V2O5 (space group I4/m), no spin by r2SCAN -> theoretical band gap 1.46 eV [experiment: V2O5 (Pmmn): optical gap 2.31 eV (powder, diffuse reflectance)]
BaSbO3 (space group R-3) by r²SCAN+rVV10 -> density 6.75 g/cm³, energy above competing phases 38 meV/atom, cohesive energy 4.99 eV/atom
ordered Ba0.5Ca0.5I2 (space group P2/c) by r²SCAN+rVV10 -> net magnetic moment 0.00 μB per atom
YbNi2Si2 (ytterbium nickel silicide) (space group I4/mmm) by r2SCAN -> density 7.85 g/cm³, energy above competing phases -48 meV/atom, cohesive energy 4.91 eV/atom, states at Fermi level 1.10 per eV per atom